Computed values

In experiments on unstrained WP2 (Cmc21), the band gap is 0 eV (a metal, no gap).
Q: What does DFT (PBE) give for beta-tungsten diphosphide (biaxially strained by +1% in the (100) plane)?
A: The calculated bandgap energy is 0.00 eV.

Task: estimate the SevenNet-0 (machine-learned potential) result for AuKO (space group P63/mmc).
Answer: formation energy per atom -0.45 eV/atom

Task: estimate the DFT (PBEsol) result for YScO3 (yttrium orthoscandate) (space group R-3c) (4.5 GPa).
Answer: atomic volume 11.9 Å³/atom

Q: What does PBEsol0 give for Pb2ZrTiO6 (space group I4mm) (-0.75% biaxial strain in the (001) plane)?
A: The calculated lowest direct bandgap is 4.497 eV.

Q: What does PBE0 give for InGaAl2N4 (space group P-42m) (+1% biaxial strain in the (001) plane, other dimensions held)?
A: The calculated bandgap energy is 3.71 eV.

Task: estimate the PBE+U result for Cr2F5O (space group C2).
Answer: atomic volume 12.3 Å³/atom

Q: What does DFT (r2SCAN) give for Ge2PbSi (space group P-4m2)?
A: The atomic volume is 26.0 Å³/atom.

Task: estimate the PW91 result for AlAs2B2P (space group P3m1) (remark: doubtful: it includes the strain energy of another functional's geometry).
Answer: formation energy per atom -0.05 eV/atom

Q: What does PET-MAD-S 1.6 (machine-learned potential) give for BN (boron nitride) (space group P63/mmc) (NiAs-type input structure) (remark: doubtful: it includes the strain energy of another functional's geometry)?
A: The relative energy vs. the P63/mmc polymorph is 1970 meV atom⁻¹.

Q: What does SevenNet-0 (machine-learned potential) give for Ag3Cu3Sn2 (space group Pm) (remark: doubtful: it relaxed to a cell whose proportions differ from the given one's by over 8%)?
A: The atomic volume is 17.1 Å³/atom.

In the lab, CInNb2 (P63/mmc) shows a density of 8.3 g/cm³ (theoretical density from lattice parameters) and a = 3.17 Å (MAX phase).
Q: What does DFT (r2SCAN) give for CInNb2 MAX phase?
A: The density is 8.201 g/cm^3, the average nearest-neighbor distance ⟨dNN⟩ is 2.401 Å, the lattice parameter a is 3.181 Å, the c lattice constant is 14.45 Å and the mean distance d_avg of the 12 nearest atoms from the In site is 3.110 Å.

Task: estimate the DFT (PBEsol) result for Al2Ir (space group Fm-3m).
Answer: atomic volume 16.7 Å³/atom

Task: estimate the SevenNet-l3i5 (machine-learned potential) result for C4TaTi2V (space group C2/m) (biaxially strained by -3% in the (001) plane).
Answer: atomic volume 9.8 Å³/atom

Task: estimate the DFT (PBEsol) result for Ba3O9SnTi2 (space group Cmm2) ([010] axis strained uniaxially by +1.2%).
Answer: energy relative to the unstrained structure 1.455 meV atom⁻¹ and uniaxial stress (tension positive) 3.116 GPa

Q: What does MS2 give for antifluorite disodium selenide ([001] axis strained by +2%, remaining dimensions unchanged)?
A: The calculated lowest direct bandgap is 2.588 eV.

In experiments on unstrained TaC (Fm-3m), the volume is 11.04 Å³/atom (diffraction).
Q: What does MS2 give for rock-salt TaC (space group Fm-3m) (+2% uniaxial strain along [111])?
A: The atomic volume is 11.1 Å³/atom.

As measured, CoFe (Pm-3m) has a volume of 11.66 Å³/atom (diffraction).
Task: estimate the DFT (PBE) result for CsCl-type CoFe.
Answer: atomic volume 11.5 Å³/atom

Task: estimate the PET-OMat-S (machine-learned potential) result for Co4InTl (space group P-6m2).
Answer: lowest zone-center optical phonon frequency (negative if imaginary) -75.50 cm⁻¹

Q: What does DFT (PBEsol) give for GaAlNAs (space group P3m1) (-1% biaxial strain in the (0001) plane)?
A: The lattice parameter a is 3.525 Å, the c lattice constant is 6.020 Å, the density is 4.758 g/cm^3, the average nearest-neighbor distance ⟨dNN⟩ is 2.053 Å, the shortest center-to-vertex distance in the Ga coordination polyhedron is 2.104 Å and the distance from Ga to its farthest first-shell neighbor is 2.104 Å.

Q: What does DFT (PBEsol) give for Al2AsGa4P5 (space group Pmm2) ([010] axis strained uniaxially by -0.5%)?
A: The atomic volume is 20.6 Å³/atom.

Task: estimate the PET-MAD-S 1.6+D3(BJ) (machine-learned potential) result for GeS2 (space group P42/nmc) (-1.5% biaxial strain in the (001) plane).
Answer: energy relative to the unstrained structure 4.054 meV atom⁻¹ and average in-plane normal stress (+ tensile, − compressive) -1.981 GPa

Q: What does rev-vdW-DF2 give for HgPbS2 (space group P-6m2)?
A: The atomic volume is 32.5 Å³/atom.

Task: estimate the PW91 result for AgAlCo2 (space group Fm-3m).
Answer: average DOS within approximately ±0.2 eV of the Fermi level 1.251 states/eV per atom, mean carrier speed at the Fermi energy 2.168 10⁵ m/s, spin polarisation near the Fermi level -66.78 % and highest spin moment of any atom 0.728 μB

Q: What does DFT (PBE) give for MnSe (manganese(II) selenide) (space group P63/mmc) (biaxially strained by +1.5% in the (10-10) plane)?
A: The lowest zone-center optical phonon frequency (negative if imaginary) is 73.48 cm⁻¹.